Calculations on Pb$_{5}$Sb$_{3}$O$_{12}$F (P6$_{3}$/m) with r2SCAN yield a mean atomic volume of 17.4 Å3/atom.
With r2SCAN, we obtain for LaPt2Al (Pnma) a mean atomic volume of 19.9 Å3/atom.
With r2SCAN, we obtain for Y$_{3}$Pt$_{5}$Cu$_{2}$ (P4/mbm) a mean atomic volume of 17.9 Å3/atom.
With PBEsol, we obtain for MgZr3N4 (I4/mmm) a mean atomic volume of 11.5 Å3/atom.
With r2SCAN+U, we obtain for Fe$_{15}$Ge$_{8}$O$_{36}$ (P-1) a mean atomic volume of 11.2 Å3/atom.
Calculations on calcite-type gallium borate with PBEsol yield a mean atomic volume of 8.6 Å3/atom. Experiment gives it a volume of 8.53 Å³/atom (100 K, diffraction).
With r2SCAN+U, we obtain for SrFe$_{2}$(PO$_{4}$)$_{2}$ (P2$_{1}$/c) a mean atomic volume of 12.3 Å3/atom.
With r2SCAN, we obtain for G-lanthanum disilicate (P2$_{1}$/c) a mean atomic volume of 14.3 Å3/atom. Experimentally, La2Si2O7 (P-1) has a volume of 13.17 Å³/atom (diffraction).
With r2SCAN+rVV10, we obtain for Ba$_{8}$Ag$_{7}$InTe$_{8}$F$_{8}$ (I-4m2) a mean atomic volume of 25.2 Å3/atom.
With r2SCAN+rVV10, we obtain for PtAu$_{2}$Sn$_{4}$ (R-3m) a mean atomic volume of 22.7 Å3/atom.
Calculations on Ba3SeO6 (C2/m) with r2SCAN+rVV10 yield a mean atomic volume of 15.6 Å3/atom.
With r2SCAN+rVV10, we obtain for ordered Cs$_{0.5}$Na$_{2.5}$Bi (Immm) a mean atomic volume of 39.7 Å3/atom.